TlIn(BO3)2 in R-3; r2SCAN; electron effective mass for density of states calculations: 0.49 m_0; lightest principal electron mass: 0.40 m_0; effective electron mass mn* in the direction of largest mass: 0.80 m_0; CB to CB+1 separation ΔE at the CBM k-point: 4.04 eV; m*_DOS,h: 5.20 m_0; hole effective mass in the lightest direction: 1.32 m_0
CsYTe2 in R-3m; r²SCAN+rVV10, averaged at 300 K; ⟨mh*⟩: 0.64 m_0
HfOS in P2_13; r²SCAN+rVV10; cell volume per atom: 15.1 Å^3/atom
ThCoP in I4_1md; PBE; magnetization M: 0.00 μB/atom
Ta2W in I4/mmm; r2SCAN; magnetization M: 0.00 μB/atom
Cs2Cu2SnS4 in Ibam; r2SCAN; mass density: 4.56 g/cc; energy relative to the most stable decomposition products: 25 meV atom⁻¹; atomisation energy per atom: 3.52 eV/atom
LiCuO2 in P2_1/c; G₀W₀@r²SCAN; theoretical difference between the direct and fundamental G0W0 band gaps without excitonic effects: 0.07 eV
Rb2CuTaS4 in Fddd; HSE06; theoretical Eg (direct): 3.36 eV; mass density: 3.86 g/cc; energy relative to the most stable decomposition products: 10 meV atom⁻¹
cubic perovskite CsHgF3; r²SCAN+rVV10; max. Brillouin FOM (n⁷p²/ρv): 29.2 10⁻⁹ m² s/kg; pressure coefficient of the mean refractive index: 2.32 10⁻³ per GPa; highest photoelastic stress coefficient: 8.2 per TPa; maximum acousto-optic figure of merit M2 for longitudinal waves: 1.78 10⁻¹⁵ s³/kg
K3Cu2AuAs2 in C2/m; an independent-particle absorption spectrum (r²SCAN+rVV10, shifted to HSE06's gap); birefringence at 589 nm: 1.085; real refractive index (589 nm): 3.54; theoretical absorption onset relative to the band gap: 0.05 eV
LiGaO2 in Fd-3m; r2SCAN; magnetization M: 0.00 μB/atom
Mg3VPt4 in I4/mmm, wavelength: 633, thickness: 10; r²SCAN, for the best-conducting or the mean polarisation; lowest plasmon energy (best-conducting or mean polarization): 15.44 eV
In13N3 in P3m1; r²SCAN+rVV10; magnetization M: 0.00 μB/atom
B3 BeSe; PBEsol, Reuss's bound at 300 K; Reuss-averaged bulk modulus at 300 K (PBEsol): 77 GPa [expt.: bulk modulus = 92 GPa (zincblende)]
CsNa2Au3Bi2 in R-3m; r²SCAN+rVV10; magnetization M: 0.00 μB/atom
KLi3TiS4 in P-43m; r²SCAN+rVV10; magnetization M: 0.00 μB/atom
Sn3OS2 in Cmcm; r²SCAN+rVV10; mass density: 5.30 g/cc; energy relative to the most stable decomposition products: 77 meV atom⁻¹; atomisation energy per atom: 3.99 eV/atom
PbI2 in P4_2/nmc; HSE06; theoretical band gap: 2.31 eV [expt.: PbI2 (P-3m1): band gap = 2.55 eV (a direct gap, at about 4 K, from the exciton series)]
CaPdGe3 in I4mm; r2SCAN; magnetization M: 0.00 μB/atom
LiMgBi in F-43m; r²SCAN+rVV10; cell volume per atom: 22.7 Å^3/atom
Y5GaAl2Si7 in P-6m2; isotropic Eliashberg theory in PBEsol; superconducting critical temperature Tc from the isotropic Eliashberg equations: 3.0 K
BaSrNCl in P2_1/m; PBEsol; cell volume per atom: 24.5 Å^3/atom
monoclinic LiYO2 in P21/c; r²SCAN+rVV10; formation energy per atom: -3.19 eV/atom
Na4AlGe in P4/nmm, pair: Al Ge; a learned potential; lowest two-atom swap energy from a machine-learned potential (MLIP-relaxed cells, no DFT relaxation): 1.47 eV; MLIP energy of the most stable alternative ordering relative to the crystal (smallest cells, or any cell if clearly below the crystal, relaxed with the MLIP but not DFT): 93 meV atom⁻¹